Experiment gives FeSb2 (Pnnm) a volume of 20.32 Å³/atom (diffraction). With DFT-r2SCAN, we obtain for orthorhombic FeSb2 (Pnnm, no. 58) a volume per atom of 20 Å3/atom. Calculations on LiAsO2 (R-3m) with DFT-PBE yield a volume per atom of 11 Å3/atom. Experiment gives unstrained BaH2 (Pnma) a volume of 18.54 Å³/atom (diffraction). With CHGNet 0.3.0+D3(BJ) (machine-learned potential), we obtain for orthorhombic BaH2 (Pnma, no. 62) (-1.2% uniaxial strain along [100]) a volume per atom of 18 Å3/atom. With DFT-PBEsol, we obtain for hexagonal IrCoGe (P63/mmc, no. 194) a volume per atom of 13 Å3/atom. Calculations on orthorhombic SnGeSeTe (Pmm2, no. 25) (+1.5% biaxial strain in the (001) plane) with PET-MAD-S 1.6 (machine-learned potential) yield a volume per atom of 29 Å3/atom. Calculations on SrPd2As2 (I4/mmm) (+2% biaxial strain in the (001) plane) with DFT-PBEsol yield a volume per atom of 20 Å3/atom. With rev-vdW-DF2, we obtain for trigonal InBNAs (P3m1, no. 156) (at 1 GPa) a volume per atom of 15 Å3/atom. In experiments on unstrained CePtSi2 (Cmcm), the volume is 18.99 Å³/atom (diffraction). With DFT-PBE, we obtain for orthorhombic CePtSi2 (Cmcm, no. 63) (-1% biaxial strain in the (100) plane) a volume per atom of 19 Å3/atom. Calculations on tetragonal Hf2Ti2NbN5 (I4mm, no. 107) with DFT-PBEsol yield a volume per atom of 10 Å3/atom. Calculations on tetragonal Al3As2Sb (I-4m2, no. 119) with PBE+D4 yield a volume per atom of 25 Å3/atom. Calculations on orthorhombic Eu2Zn5In (Cmcm, no. 63) with PBE+U yield a volume per atom of 23 Å3/atom. Calculations on VTiCN (P4/mmm) (+2% uniaxial strain along [001]) with PET-OMAD-S (machine-learned potential) yield a volume per atom of 9 Å3/atom. With DFT-PBEsol, we obtain for Al5BN6 (R3) (-0.5% biaxial strain in the (0001) plane) a volume per atom of 10 Å3/atom. In the lab, unstrained SiC (R3m) shows a volume of 10.36 Å³/atom (diffraction). Calculations on 4H-SiC (P63mc, no. 186) (+1.5% biaxial strain in the (0001) plane) with PET-OMat-S (machine-learned potential) yield a volume per atom of 11 Å3/atom. With PET-MAD-S 1.6 (machine-learned potential), we obtain for orthorhombic ordered Zr0.5Ti0.5O2 (Cmmm, no. 65) (-1.6% biaxial strain in the (100) plane) a volume per atom of 11 Å3/atom. Calculations on trigonal InAlPSb (P3m1, no. 156) (-1% biaxial strain in the (10-10) plane) with DFT-PBE yield a volume per atom of 28 Å3/atom. With DFT-PBE, we obtain for rhombohedral ZnSnN2 (R3m, no. 160) a volume per atom of 14 Å3/atom. Calculations on trigonal Co6Pd (P-3m1, no. 164) (-1.5% biaxial strain in the (0001) plane) with PET-OMat-S (machine-learned potential) yield a volume per atom of 11 Å3/atom. As measured, LiCrO2 (R-3m) has a volume of 8.76 Å³/atom (diffraction). With rigid-ion Morse (force field), we obtain for monoclinic LiCrO2 (C2/m, no. 12) a volume per atom of 9 Å3/atom. Calculations on hexagonal NaY3S3TeSe (P-6, no. 174) with DFT-PBEsol yield a volume per atom of 37 Å3/atom. Calculations on monoclinic TiSeTe (Pm, no. 6) with optB88-vdW yield a volume per atom of 26 Å3/atom. Experimentally, GaN (P63mc) at ambient pressure has a volume of 11.52 Å³/atom (diffraction). Calculations on wurtzite GaN (at 2.5 GPa) with SevenNet-0 (machine-learned potential) yield a volume per atom of 12 Å3/atom. Calculations on orthorhombic ordered Sn0.5Ge0.5N (Ima2, no. 46) (+1% biaxial strain in the (001) plane) with PW91 yield a volume per atom of 15 Å3/atom. With SevenNet-l3i5 (machine-learned potential), we obtain for TiSn3S4Se4 (C2/m) (+3% biaxial strain in the (010) plane) a volume per atom of 26 Å3/atom. With PET-MAD-S 1.6 (machine-learned potential), we obtain for rhombohedral ZrPd4AuZn2 (R-3m, no. 166) a volume per atom of 16 Å3/atom. With SevenNet-l3i5 (machine-learned potential), we obtain for trigonal NbTiC (P3m1, no. 156) a volume per atom of 14 Å3/atom. With DFT-r2SCAN, we obtain for orthorhombic TiTaNbRu3 (Pmm2, no. 25) (at 2 GPa) a volume per atom of 15 Å3/atom. In experiments on Fe4N (P-43m), the volume is 10.89 Å³/atom (diffraction). With DFT (LDA), we obtain for cubic Fe4N (P-43m, no. 215) a volume per atom of 10 Å3/atom. Calculations on tetragonal InGa6AlN8 (P-42m, no. 111) (+2.4% biaxial strain in the (001) plane) with GFN1-xTB (tight binding) yield a volume per atom of 14 Å3/atom. Experimentally, AlTaO4 (C2/m) has a volume of 11.73 Å³/atom (diffraction). Calculations on AlTaO4 (P-4m2) with DFT-PBEsol yield a volume per atom of 10 Å3/atom. With MACE-MPA-0 (machine-learned potential), we obtain for Ba2SbNbO6 (P4/mmm) a volume per atom of 16 Å3/atom. With DFT-PBEsol, we obtain for monoclinic PdNiGe2 (P21/m, no. 11) (+2% biaxial strain in the (001) plane) a volume per atom of 15 Å3/atom.